Computed values

| compound | symmetry | case | observed | theory | cell volume per atom [Å³ per atom] |
|---|---|---|---|---|---|
| AlB₃P₃As | No. 6 | - | - | SevenNet-l3i5 (machine-learned potential) | 14.0 |
| HgZn3Se4 | P-43m | - | - | HSE06 | 24.6 |
| α-quartz SiO2 | P3221 | +1% uniaxial strain along [0001] | unstrained SiO2 (P3221): volume 12.54 Å³/atom (diffraction) | r2SCAN | 12.7 |
| Na₂Rh | No. 225 | at 1 GPa | - | r2SCAN | 24.6 |